Simulation summary

At the rVV10 level, V2MoTe6 [C2/m] shows an atomic volume of 26.2 A^3/atom.
According to optB86b-vdW, stannite SnCu2BeS4 has an atomic volume of 18.4 A^3/atom.
At the DFT (PBEsol) level, Cu2MgSe2 [P-3m1, No. 164] shows an atomic volume of 17.4 A^3/atom.
According to DFT (PBEsol), Cu4SiP [R-3m, No. 166] has a room-temperature resistivity of 6.8 μΩ-cm.
At the DFT (PBEsol) level, MgSrNI [P-3m1, No. 164] shows a bulk modulus B0 of 56 GPa.
According to DFT-LDA, AuPt [P4/mmm, No. 123] (3/3 superlattice) has a calculated band gap of 0.00 eV. In experiments on Au0.5Pt0.5 (alloy), the band gap is 0 eV (metallic, no gap).
At the DFT (r2SCAN) level, Ga5In2N7 [I-4m2, No. 119] shows a hole effective mass (harmonic mean over directions) of 0.308 m_e.
According to r2SCAN-L, Ir2LaB2N [Fmmm, No. 69] has an atomic volume of 12.9 A^3/atom.
According to hybrid DFT (HSE06), alpha-MoTe2 (-1.5% [0001] uniaxial strain) has a calculated band gap of 1.11 eV. Measurements on MoTe2 (P63/mmc) find a band gap of 0.85 eV (ionic gate spectroscopy).
According to hybrid DFT (HSE06), Al2B6N5P3 [P3m1, No. 156] has an atomic volume of 9.2 A^3/atom.
According to DFT (r2SCAN), InScY2N4 [P4/mmm, No. 123] has a cell parameter a of 4.768 Å, a lattice constant c of 4.745 Å, a mass density of 6.059 g/cm³, a mean NN distance of 2.373 Å, a shortest Y–X distance (X in the first shell) of 2.373 Å and a maximum first-shell Y–neighbour separation r_max of 2.384 Å.
According to MACE-MPA-0 (machine-learned potential), Zr6WPt [I4/mmm] has an atomic volume of 20.8 A^3/atom.
According to rMS-RPBEl, AsAt3 [R-3, No. 148] has a calculated band gap of 1.81 eV.
At the MS0 level, GaNaGeO4 [I-4, No. 82] shows an atomic volume of 14.2 A^3/atom.
According to DFT (r2SCAN), ZnMg2STe2 [Imm2, No. 44] has a mass density of 3.935 g/cm³, a mean NN distance of 2.589 Å, a cell parameter a of 4.280 Å, a b lattice parameter of 4.336 Å, a lattice constant c of 18.24 Å and an average distance from the Zn site to its 4 nearest neighbors of 2.543 Å.
According to DFT-LDA, ScPb [P21/m] has a N(E) within ~0.4 eV of EF of 0.639 states/eV per atom.
At the DFT (PBEsol) level, Pb2Rb2S3 [C2/m, No. 12] shows a hole effective mass (harmonic mean over directions) of 0.533 m_e, a GH of 6.93 GPa, a VRH-averaged elastic modulus E of 18.01 GPa, a highest Gamma-point phonon wavenumber of the calculated cell of 247.6 cm^-1, a ν_VRH of 0.299 and a polycrystalline longitudinal sound velocity of 2.240 km/s.
According to PET-OMAD-S (machine-learned potential), ZrCu4Te4 [I-42m, No. 121] (in the unit cell of Cu4TiTe4) (remark: without LO-TO splitting) has a highest Γ-point phonon frequency of 261 cm^-1.
At the DFT (r2SCAN) level, AlNaS2 [C2/c, No. 15] (in the unit cell of InAlS2) shows a calculated smallest valence-to-conduction band gap at the same k-point of 3.576 eV.
According to DFT (PBEsol), GeGa2O4 [Ama2, No. 40] (biaxial ε∥ = -2%, (010) plane) has a calculated smallest valence-to-conduction band gap at the same k-point of 3.326 eV.
According to DD-RSH-CAM, Ga2SrO4 [C2, No. 5] (in the unit cell of SrAl2O4) has a calculated smallest valence-to-conduction band gap at the same k-point of 6.925 eV.
According to DFT (r2SCAN), Y2BaSe3 [P-3m1, No. 164] (in the unit cell of BaLa2Se3) has a N(E) within ~0.2 eV of EF of 0.493 states/eV per atom.
At the PBEsol+DMFT level, NiSrP [P-6m2, No. 187] (in the unit cell of SrPtP) shows a maximum dynamically screened moment of a d shell in the paramagnetic state of 0.242 Bohr magnetons, a largest equal-time local magnetic moment of any d shell of 0.984 Bohr magnetons and a quasiparticle mass enhancement 1/Z of 1.782.
At the DFT-LDA level, PbZrHf2Se8 [P3m1, No. 156] (remark: doubtful: it includes the strain energy of another functional's geometry) shows an E_f of -0.98 eV per atom.